Calculated properties

Crystal & Symmetry & System & Method & Cell volume per atom [Å³/atom] & expt. \\
\hline
orthorhombic Li$_2$SrNb$_2$O$_7$ & Cmcm, #63 & -0.75% biaxial strain in the (001) plane & PBE & 12 & unstrained Li2SrNb2O7 (Cmcm): volume 11.74 Å³/atom (diffraction) \\
monoclinic In$_3$Ag$_5$O$_4$ & P2, #3 & - & PBE & 20 & - \\
3C-SiC & F-43m & - & PBE+D3(BJ) & 10 & volume 10.35 Å³/atom (diffraction) \\
tetragonal Co$_2$Ni$_3$Si$_{10}$ & I4/mmm, #139 & - & BLYP & 14 & - \\
hexagonal TaC (tantalum carbide) & P6$_3$/mmc, #194 & - & RPBE & 13 & TaC (Fm-3m): volume 11.04 Å³/atom (diffraction) \\
TiO2 & Fd-3m & - & Buckingham (force field) & 25 & TiO2 (P42/mnm): volume 10.38 Å³/atom (diffraction) \\
trigonal HfTaNbC$_3$ & P3m1, #156 & - & PET-OMat-S (machine-learned potential) & 12 & - \\
rhombohedral AlCu & R-3m, #166 & +0.5% biaxial strain in the (10-10) plane & PBE & 14 & unstrained AlCu (C2/m): volume 14.03 Å³/atom (diffraction) \\
TiAl2 & I4/mmm & - & LDA & 15 & TiAl2 (Cmmm): volume 16.09 Å³/atom (diffraction) \\
monoclinic AuNaTe$_4$ & P2/c, #13 & - & PBE & 34 & - \\
tetragonal In$_3$Sb$_2$As & I-4m2, #119 & - & LDA & 31 & - \\
MnP-type NiSi & Pnma & - & LDA & 12 & volume 12.10 Å³/atom (diffraction) \\
rhombohedral Li$_4$TaBiV$_2$O$_{12}$ & R3, #146 & +2.4% biaxial strain in the (0001) plane & MACE-MPA-0 (machine-learned potential) & 11 & - \\
KLaHfSnO6 & P4mm & +1.2% biaxial strain in the (001) plane & MACE-MPA-0 (machine-learned potential) & 14 & - \\
orthorhombic HfGe$_2$SiO$_8$ & Pmmm, #47 & +1% uniaxial strain along [001] & PBEsol & 10 & - \\
monoclinic Co$_2$ZnNb$_2$O$_8$ & C2/c, #15 & - & PBE+U & 13 & - \\